Simulation summary

Task: estimate the CHGNet 0.3.0 (machine-learned potential) result for Ti2ScKO6 [I-42m, no. 121] (at 12 GPa).
Answer: volume 11 A^3/atom

Q: What does SevenNet-l3i5 (machine-learned potential) give for TiZr3O8 [I-42m, no. 121] (+1% biaxial strain in the (110) plane)?
A: The volume is 12 A^3/atom.

Task: estimate the vdW-DF-cx result for SnZnO2 [P4mm, no. 99] (at 6 GPa).
Answer: volume 14 A^3/atom

Task: estimate the PET-OMat-S (machine-learned potential) result for Al2CuB6 [C2/m, no. 12] (-1.2% biaxial strain in the (001) plane).
Answer: volume 8 A^3/atom

Q: What does SevenNet-0 (machine-learned potential) give for Sc2BiAlO6 [R3] (-1% uniaxial strain along [0001])?
A: The volume is 12 A^3/atom.

Q: What does SevenNet-0 (machine-learned potential) give for Ti2HfSr3O9 [P4/mmm, no. 123] (+2.4% uniaxial strain along [001])?
A: The volume is 13 A^3/atom.

Task: estimate the optB88-vdW result for hcp Nb [P6_3/mmc, no. 194].
Answer: volume 19 A^3/atom
Measurements on Nb (Im-3m) find a volume of 18.07 Å³/atom (diffraction).

Q: What does DFT-PBE give for rutile GeO2 [P42/mnm] (+0.8% uniaxial strain along [100])?
A: The volume is 10 A^3/atom.
In experiments on unstrained GeO2 (P42/mnm), the volume is 9.21 Å³/atom (diffraction).

Q: What does GFN1-xTB (tight binding) give for Co3NiSi8 [C2/m] (-1% biaxial strain in the (001) plane)?
A: The volume is 14 A^3/atom.

Q: What does MACE-MPA-0+D3(BJ) (machine-learned potential) give for MoWSe6 [Pmma, no. 51] (at 0.5 GPa)?
A: The volume is 32 A^3/atom.

Q: What does PET-OMat-S (machine-learned potential) give for MgFeO2 [R-3m]?
A: The volume is 10 A^3/atom.

Q: What does DFT-PBE give for RbCs3Cl4 [Cmmm, no. 65] (+2% biaxial strain in the (001) plane)?
A: The volume is 37 A^3/atom.

Task: estimate the DFT-PBE result for AlN [P6_3/mmc, no. 194] (+0.75% uniaxial strain along [11-20]).
Answer: volume 9 A^3/atom
In the lab, unstrained AlN (P63mc) shows a volume of 10.43 Å³/atom (diffraction).

Task: estimate the DFT-PBEsol result for ZnMgO2 [P-3m1, no. 164] (+2.4% uniaxial strain along [11-20]).
Answer: volume 10 A^3/atom

Q: What does PET-OMat-S (machine-learned potential) give for Co4Ru2MoW [Amm2, no. 38] (+1% biaxial strain in the (001) plane)?
A: The volume is 13 A^3/atom.

Q: What does Vashishta (force field) give for SiO2 [P6222] (at 5 GPa)?
A: The volume is 12 A^3/atom.
Experiment gives SiO2 (P6222) at ambient pressure a volume of 13.23 Å³/atom (diffraction).

Task: estimate the DFT-PBEsol result for AlIn2N3 [P3m1, no. 156].
Answer: volume 14 A^3/atom

Q: What does DFT-PBEsol give for CrTiZrN3 [P3m1, no. 156] (remark: not the ground state)?
A: The volume is 10 A^3/atom.

Q: What does DFT-PBE give for Ba2RuNbO6 [P4/mmm]?
A: The volume is 14 A^3/atom.

Task: estimate the DFT-PBE result for MoHfN2 [P-3m1, no. 164] (-1.5% biaxial strain in the (0001) plane).
Answer: volume 11 A^3/atom

Q: What does PET-OMat-S (machine-learned potential) give for PbIBr [P4/nmm]?
A: The volume is 38 A^3/atom.

Task: estimate the DFT-PBE result for kagome LuMn6Sn6 [P6/mmm].
Answer: volume 18 A^3/atom

Task: estimate the DFT-r2SCAN result for InGaSb2 [Cm] (R3m order).
Answer: volume 32 A^3/atom

Q: What does DFT-PBE give for Ca2SrTi3O9 [Cmmm] (at 4 GPa)?
A: The volume is 12 A^3/atom.